Calculated properties

[PBEsol] Ba2CaCu2Tl2O8 (I4/mmm), +1.6% uniaxial strain along [100]: volume per atom = 14.6 A^3/atom; vs experiment: unstrained Ba2CaCu2Tl2O8 (I4/mmm): volume 14.52 Å³/atom (diffraction)
[PBEsol] Fe3N2 (R-3c): volume per atom = 8.4 A^3/atom
[r2SCAN] MgMnRu2 (R-3m), biaxially strained by -1.5% in the (0001) plane: volume per atom = 13.5 A^3/atom
[PBEsol] Ag2CaSiSSe3 (Cm): volume per atom = 24.4 A^3/atom
[r²SCAN+SOC] Ti3Mo5 (P4/mmm), biaxially strained by +1.2% in the (110) plane: volume per atom = 15.8 A^3/atom
[r2SCAN] ZrPtGe4 (P2/m) (remark: doubtful: it relaxed to a cell whose proportions differ from the given one's by over 8%): volume per atom = 19.1 A^3/atom
[PBEsol] RhBiSe (P213), under 6 GPa pressure: volume per atom = 19.7 A^3/atom
[r2SCAN] CaPt2Au4 (I4/mmm), +1.2% uniaxial strain along [110]: volume per atom = 18.6 A^3/atom
[PET-MAD-S 1.6 (machine-learned potential)] Li2CuPS4 (Pc): volume per atom = 18.7 A^3/atom
[HSE12s] TiRuNi2Ge2 (P4mm): volume per atom = 13.2 A^3/atom
[SevenNet-0 (machine-learned potential)] Pd2Fe2Co3 (R3m): volume per atom = 12.7 A^3/atom
[PBEsol] YSc2Pb4 (Immm): volume per atom = 26.9 A^3/atom
[PBEsol] La4SnSbTe2 (P2/m): volume per atom = 33.4 A^3/atom
[r2SCAN] Sr2IrInO6 (C2/m), biaxially strained by +0.75% in the (001) plane: volume per atom = 13.3 A^3/atom
[LDA+SOC] Sr2ZrPt3Sb4 (P-4m2), biaxially strained by +1.2% in the (001) plane: volume per atom = 23.4 A^3/atom
[HSE06] ScLiO2 (P63/mmc): volume per atom = 12.5 A^3/atom
[HSE06] BaCa2Pb (Cmcm): volume per atom = 41.5 A^3/atom
[PBEsol] NaLa2TlSe3S (C2/m), C2/m order with 50% unlike pairs: volume per atom = 29.0 A^3/atom
[r2SCAN] Ti6Al3C2N (P6322), +0.75% biaxial strain in the (0001) plane: volume per atom = 13.8 A^3/atom
[r2SCAN] MoRuIrO6 (P-3m1), under 6 GPa pressure: volume per atom = 9.6 A^3/atom
[r2SCAN] Y2TaNbSn2 (P-4m2): volume per atom = 23.9 A^3/atom
[PET-OMat-S (machine-learned potential)] YZr4Mn5 (P4/mmm): volume per atom = 16.9 A^3/atom
[r2SCAN] MgCdZn4Se6 (P3m1), uniaxial strain ε = -0.75% along [1-100]: volume per atom = 24.2 A^3/atom
[PET-OMat-S (machine-learned potential)] CsRbHg2SbP (P-3m1): volume per atom = 36.9 A^3/atom
[rVV10] SnGeS3 (P-31m): volume per atom = 23.7 A^3/atom; vs experiment: SnGeS3 (P21/c): volume 24.47 Å³/atom (diffraction)
[PET-MAD-S 1.6 (machine-learned potential)] ZrSi4C5 (P3m1): volume per atom = 11.5 A^3/atom
[PET-OMat-S (machine-learned potential)] FeCo2Pt4Ni (P2/m), biaxially strained by -0.5% in the (100) plane: volume per atom = 13.2 A^3/atom
[PBEsol] Ni5Al2In (Cmmm): volume per atom = 12.2 A^3/atom
[SevenNet-l3i5 (machine-learned potential)] SnGeSe2 (P4/mmm): volume per atom = 25.5 A^3/atom
[SG4] A15 Nb3Al (Pm-3n): volume per atom = 17.0 A^3/atom
[PBEsol] PtNi3Ge4 (Pm), uniaxial strain ε = +1.5% along [010]: volume per atom = 14.0 A^3/atom
[PET-OMAD-S (machine-learned potential)] Pb2CdSn3S6 (C2/m): volume per atom = 23.9 A^3/atom